Within PET-OMAD-S (machine-learned potential), In5Ga2N3As4 (space group No. 160) is found to have a lowest zone-centre optic mode frequency (negative when imaginary) of 23.42 cm-1.
Within PET-OMat-S (machine-learned potential), zinc-blende ZnSe (space group F-43m) is found to have a κ_l,avg (300 K) of 15.58 W/m·K and a direction-averaged lattice contribution to the thermal conductivity at 300 K with every element isotopically pure of 16.41 W/m·K. In experiments on it, the thermal conductivity is 18 W/(m K) (polycrystal, CVD).
In3Ga2As2Bi3 (space group No. 160) (on the lattice of In3Ga2As2Sb3) was studied in r2SCAN+SOC, where its theoretical band gap E_g equals 0.00 eV.
magnesium telluride (MgTe) (space group No. 166) was studied in rVV10, where its average volume per atom equals 33.4 Å³ per atom. In the lab, MgTe (P63mc) shows a volume of 32.42 Å³/atom (diffraction).
Within PET-OMat-S (machine-learned potential), TaCu2Al (space group Fm-3m) is found to have a K_0 of 158 GPa.
CaCuTeF (space group P4/nmm) (+0.75% biaxial strain in the (001) plane) was studied in vdW-DF3-opt2, where its E(ε) − E(0) equals 0.435 meV atom⁻¹ and its ⟨σ_∥⟩ (tension positive) equals 0.675 GPa.
Within r2SCAN meta-GGA, MgCd4Se5 (space group I-4m2) (remark: without LO-TO splitting) is found to have a highest Γ-point phonon frequency of 300 cm-1.
Within OFR2, TaSi (space group No. 62) is found to have a N(E) within ~0.2 eV of E_F of 0.505 states/eV per atom.
TiNi2 (space group Fd-3m) (-0.8% uniaxial strain along [001]) was studied in WC, where its N(E) within ~0.2 eV of E_F equals 1.334 states/eV per atom.
MgCuGa (space group I4mm) was studied in MACE-MPA-0 (machine-learned potential) (remark: doubtful: it relaxed to a cell whose proportions differ from the given one's by over 8%), where its elastic stiffness constant C44 equals 30.70 GPa, its Poisson's ratio (Voigt–Reuss–Hill average) equals 0.377, its polycrystalline P-wave velocity equals 3.826 km/s, its shear sound speed (polycrystalline) equals 1.699 km/s and its Debye temperature from elastic wave velocities equals 226.1 K.
TaNbWZn (space group No. 139) was studied in r2SCAN meta-GGA, where its theoretical band gap E_g equals 0.00 eV.
Within HSE06 hybrid DFT, Tl2ZnF4 (space group I4/mmm) is found to have a theoretical band gap E_g of 4.79 eV.
Within DFT-LDA, Cd2Mg2S3Se (space group No. 38) is found to have an average volume per atom of 24.2 Å³ per atom.
Ge4SnSi2C (space group No. 6) was studied in HSE06 hybrid DFT, where its average volume per atom equals 20.2 Å³ per atom.
WAl (space group No. 123) was studied in EAM (force field) (remark: doubtful: it relaxed to a cell whose proportions differ from the given one's by over 8%), where its lowest zone-centre optic mode frequency (negative when imaginary) equals 161.6 cm-1.
SrBi2O4 (space group No. 12) (-1.5% biaxial strain in the (100) plane) was studied in r2SCAN+D3(BJ), where its theoretical band gap E_g equals 3.17 eV.
Y2WN4 (space group No. 70) was studied in r2SCAN+D3(BJ), where its average volume per atom equals 14.8 Å³ per atom.
Tl2MnCl5Br (space group No. 107) was studied in SCAN+rVV10, where its CBM effective mass equals 0.84 mₑ.
Rb2LuSbTe4 (space group P2/m) was studied in PET-MAD-S 1.6 (machine-learned potential), where its modulus of rigidity (Hill average) equals 18.02 GPa, its Young's modulus (Voigt–Reuss–Hill average) equals 44.64 GPa, its Poisson's ratio (Voigt–Reuss–Hill average) equals 0.238, its polycrystalline P-wave velocity equals 3.087 km/s, its shear sound speed (polycrystalline) equals 1.809 km/s and its Debye temperature from elastic wave velocities equals 179.4 K.
stannite Cu2ZnSiTe4 (+1.5% uniaxial strain along [110]) was studied in r2SCAN meta-GGA (remark: without LO-TO splitting), where its highest Γ-point phonon frequency equals 343 cm-1.
Li2ZnSiSe4 (space group No. 82) was studied in HSE06 hybrid DFT, where its theoretical lowest direct band-gap energy E_dir equals 3.749 eV.
Within r2SCAN meta-GGA, ScIn2N3 (space group No. 156) (+2% biaxial strain in the (0001) plane) is found to have an E(ε) − E(0) of 10.00 meV atom⁻¹ and a ⟨σ_∥⟩ (tension positive) of 5.340 GPa.
Within rSCAN, LaCu (space group No. 194) (on the lattice of LaIr) is found to have a N(E) within ~0.2 eV of E_F of 1.280 states/eV per atom.
Within r2SCAN meta-GGA, SrCa3Ru4P4 (space group No. 107) is found to have a formation energy from the elements of -0.93 eV/atom.